When MgCaC₂N₄(010) surface [C2/m] (5.2 Å film) is calculated with PBEsol, the ionisation energy is 4.48 eV.

We ran PET-OMat-S (machine-learned potential) on a neutral S vacancy (next to 5 Pb and 1 Sn) in SnPb3S4 [Cmmm] (32-atom cell, from the pure elements) and found that its formation enthalpy is 2.07 eV.

We ran HSE06 on O substituting for N (next to 6 Al) in ScAl3N4 [Pm-3m] (6.25% O) and found that its theoretical max. energy gap near EF is 3.543 eV and its theoretical HOMO-LUMO energy gap ΔEHL is 0.000 eV.

We ran LDA on Pb₂Ge₂SeS₂Te₃ [Cm] and found that its mean Se NN distance is 2.483 Å and its mean S NN distance is 2.371 Å.

Experimentally, bulk LaCl3 (P63/m) has a band gap of 7.0 eV. When hexagonal LaCl₃(101̄0) surface (13.2 Å film) is calculated with PBEsol, the theoretical bandgap energy is 3.74 eV.

In the lab, ZrO2 (phase not stated) shows an electron affinity of 2.5 eV. We ran PBE on anatase-type ZrO₂(100) surface [I4₁/amd] (10.1 Å film) and found that its conduction band minimum below the vacuum level is 2.77 eV.

When C54 TiSi2 [Fddd] is calculated with PBEsol, the mean density of states in a window of roughly ±0.4 eV centred on EF is 0.356 states/eV per atom.

When zinc-blende SiC(110) surface (10.8 Å film, hydrogen-capped) is calculated with PBE+D3(BJ), the ionisation energy is 5.10 eV.

We ran PET-MAD-S 1.6 (machine-learned potential) on Mo₂WSi₆ [C222] and found that its formation enthalpy is -0.36 eV atom⁻¹.

Experimentally, MgTiO3 (R-3) has a volume of 10.25 Å³/atom (diffraction). When MgTiO3 [C2/m] is calculated with SevenNet-l3i5+D3(BJ) (machine-learned potential), the volume is 10.5 A^3/atom.

When WTi(010) surface [Cmmm] (11.3 Å film) is calculated with PBE, the WF is 4.12 eV.

We ran PET-OMat-S (machine-learned potential) on the (010) surface of Sc5InN6 [C2/m] (14.5 Å film) and found that its surface energy σ is 2.61 J/m2.

As measured, undoped PbFCl (P4/nmm) has a band gap of 5.2 eV (single crystal, reflection spectroscopy). We ran PBE on a neutral Pb vacancy defect in matlockite (PbFCl) [P4/nmm] (24-atom cell) and found that its theoretical max. energy gap near EF is 3.249 eV.

We ran r2SCAN on Ga₂InScO₆ [R3] (remark: doubtful) and found that its harmonic mean of the directional hole effective masses is 1.875 m_0.

When TiAl₂(111) surface [Fm3̄m] (7.1 Å film) is calculated with PBEsol (remark: doubtful: the cells may differ in a second way, such as a distortion that only some of them made, so their differences needn't come from the stated change), the WF is 3.47 eV.

We ran LDA on ordered W₀.₅Mo₀.₅O₃ [Imma] and found that its formation enthalpy is -2.38 eV atom⁻¹.